Calculated properties

compound, symmetry, case, experiment, theory, remark, result
CuAu-ordered Ga2PAs, P-4m2, -, -, GFN1-xTB (tight binding), without LO-TO splitting, top optical phonon 297 cm⁻¹
half-Heusler ErNiSb, F-43m, -, -, PBEsol, doubtful, density of states within about 0.2 eV of the Fermi level 1.610 states/eV per atom; spin polarisation near the Fermi level -82.61 %
Ga4C, R-3m, -, -, LAK, doubtful: it includes the strain energy of another functional's geometry, energy of formation 0.21 eV per atom
InAlSb2, P-4m2, +2.4% uniaxial strain along [001], -, PBE, without LO-TO splitting, top optical phonon 301 cm⁻¹
HfNbSiGe, Pmmm, -, -, PET-OMat-S (machine-learned potential), -, shear modulus (Hill average) 48.00 GPa; Young's modulus (Hill average) 128.9 GPa
cubic indium(III) phosphide, F-43m, -, "band gap = 1.34 eV (zincblende, 300 K, direct)", HSE06@PBE, -, calculated smallest direct gap 1.332 eV
NbRuIrCo, Pmmm, -, -, PW91, doubtful: it includes the strain energy of another functional's geometry, energy of formation -0.32 eV per atom
RuAsP, Pmn2_1, -, -, r2SCAN, -, elastic Debye temperature 561.9 K
K2PtH6, Fm-3m, +2.4% biaxial strain in the (110) plane, -, HSE06, -, calculated smallest direct gap 5.088 eV
antiperovskite Ca3PbO, Pm-3m, -, -, r2SCAN, -, energy of formation -1.78 eV per atom
Nb2VN3, C2/m, -, -, PET-MAD-S 1.6 (machine-learned potential), -, volume 10.1 Å³ per atom
CuIr, P-6m2, -, -, PBE, -, energy of formation 0.13 eV per atom
GaB3N2P2, Imm2, -0.8% biaxial strain in the (010) plane, -, GFN1-xTB (tight binding), without LO-TO splitting, top optical phonon 1224 cm⁻¹
CdZnAsI, R3m, -2% biaxial strain in the (0001) plane, -, PBEsol, -, "energy relative to the unstrained cell 8.398 meV/atom; mean in-plane stress, positive in tension -2.186 GPa"
NbMo, Cmmm, at 16 GPa, -, PBE, -, calculated band gap 0.00 eV
NiFe, Cm, -2% biaxial strain in the (001) plane, unstrained NiFe (P4/mmm): volume = 11.49 Å³/atom (diffraction), PBE, -, volume 11.1 Å³ per atom